First-principles data

The (001) surface of BaAuGa (P213) (13.8 Å film) was studied in HSE06, where its calculated band gap equals 0.00 eV.
Within r²SCAN, the ordered Hf₀.₅Ti₀.₅VO₄(100) surface (#65) (9.7 Å thick film) is found to have a calculated band gap of 0.00 eV.
Within r²SCAN, a (112̄0)-oriented surface of Ba₂AgAuAs₂ (barium silver gold arsenide) (#187) (9.1 Å thick film) is found to have a calculated band gap of 0.62 eV.
Within r²SCAN+SOC, Au₅Zn₂Al₂ intermetallic (#12) is found to have a calculated band gap of 0.00 eV.
A (0001)-oriented surface of Fe₂Co₂Ge (iron cobalt germanide) (#166) (12.4 Å thick film) was studied in PBEsol+DMFT, where its calculated band gap equals 0.00 eV.
Within r²SCAN, Hf₂Zr₂NbN₅ (hafnium zirconium niobium nitride) (#107) is found to have a calculated band gap of 0.00 eV.
Within HSE06, a (112̄0)-oriented surface of CoCuSn₄ intermetallic (#166) (6.6 Å thick film) is found to have a calculated band gap of 0.00 eV.
Within HSE06, a (101̄0)-oriented surface of Ni₆Cu₃Sn₂Sb (nickel copper tin antimonide) (#164) (7.2 Å thick film) is found to have a calculated band gap of 0.00 eV.
In₂BiS₄ (indium bismuth sulfide) (#74) was studied in HSE06, where its calculated band gap equals 0.00 eV.
Within HISS, a thin film exposing the (100) face of Ag₂Sn intermetallic (around 7 angstroms thick, outermost tin swapped out for indium) is found to have a calculated band gap of 0.00 eV.
the manganese(II) carbonate(010) surface (#13) (14.3 Å thick film) was studied in vdW-DF-C09 (remark: not the ground state), where its calculated band gap equals 1.42 eV.
Cu1 Ga2 In2 O8 Zn1 (#6) was studied in HSE06, where its calculated band gap equals 1.91 eV.
Within HISS, Nb₅Co₅RuPt intermetallic (#44) is found to have a calculated band gap of 0.00 eV.
the double perovskite barium calcium tungstate(110) surface (#225) (5.9 Å thick film) was studied in HISS+SOC, where its calculated band gap equals 4.40 eV. Measurements on bulk Ba2CaWO6 (I4/m) find a band gap of 3.6 eV (powder, diffuse reflectance).
A (112̄0)-oriented surface of Cu₂FeAlO₄ (copper iron aluminum oxide) (#164) (5.6 Å thick film) was studied in GGA-PBEsol (remark: doubtful: the gap is so narrow that the bands may be crossed or inverted), where its calculated band gap equals 0.08 eV.
Within HSE06, the (001) surface of CaGeO3 (C2/c) (5.4 Å film) is found to have a calculated band gap of 4.73 eV.
Within HISS, the (001) surface of V2W5 (C2/m) (13.7 Å film) is found to have a calculated band gap of 0.00 eV.
Within HISS, a (010)-oriented surface of AgCu₂AuSn₂ intermetallic (#63) (12.6 Å thick film) is found to have a calculated band gap of 0.00 eV.
Within HSE06, a thin film exposing the (010) face of Ba₄Ag₂N (barium silver nitride) (≈12-Å-thick layer with the outermost Ba substituted by Ca, indices in the ordered crystal's lattice basis) is found to have a calculated band gap of 0.00 eV.
ordered GaTe₀.₂₅Se₀.₂₅S₀.₅ (#8) was studied in r²SCAN+rVV10, where its calculated band gap equals 1.37 eV.
Au1 Cu3 In2 Ir2 Sc8 (#6) was studied in HSE06, where its calculated band gap equals 0.00 eV.
The (11-20) surface of KBiSeTe (R3m) (10.9 Å film) was studied in HSE06, where its calculated band gap equals 1.76 eV.
ordered Sr₀.₅Ca₀.₅AuZn (#164) was studied in LDA, where its calculated band gap equals 0.00 eV.
Within MGGAC, a (100)-oriented surface of LaIrAl₃ intermetallic (#107) (4.3 Å thick film) is found to have a calculated band gap of 0.00 eV.